We ran PET-OMat-S (machine-learned potential) on Ti2Os3P2 [R3m, No. 160] and found that its heat of formation is -0.39 eV per atom. When CaYPt2 [P4/mmm] is calculated with HSE06 hybrid DFT, the computed energy gap is 0.00 eV. When LaY2In [P4/mmm, No. 123] is calculated with r2SCAN meta-GGA, the heat of formation is -0.32 eV per atom. When Hg3Zn2Te5 [I-4m2] (+2.4% uniaxial strain along [001], other dimensions held) is calculated with HSE06 hybrid DFT, the computed energy gap is 0.54 eV. When CrFeCoPb [F-43m, No. 216] is calculated with HISS (remark: doubtful), the atomic volume is 17.9 Å3/atom. When Sr2Ga2Al2TeS7 [Cm, No. 8] is calculated with GGA-PBEsol, the polycrystalline transverse sound velocity is 2.401 km s⁻¹ and the Debye temperature ΘD from the average sound velocity is 275.7 K. We ran DFT-LDA on Ca2CuAuZn4Sn2 [Amm2] (remark: doubtful: it includes the strain energy of another functional's geometry) and found that its mixing energy relative to CaAuZn2Sn and CaCuZn2Sn in the I4mm structure is -3.815 meV/atom. When RbAuSe [Cmcm] is calculated with HSE06@PBE, the computed energy gap is 2.62 eV. We ran PET-OMat-S (machine-learned potential) on spinel CdIn2O4 [Fd-3m, No. 227] and found that its atomic volume is 14.5 Å3/atom. Experiment gives it a volume of 13.75 Å³/atom (diffraction). When SrPbSSe [P4/mmm, No. 123] is calculated with HSE06 hybrid DFT, the computed energy gap is 1.42 eV. We ran HSE06 hybrid DFT on Ga6P2As3Sb [P-4m2, No. 115] (+3% isotropic strain within the (001) plane) and found that its computed energy gap is 1.05 eV. We ran GGA-PBEsol on ZnCd2HgS4 [P-42m] and found that its atomic volume is 23.3 Å3/atom.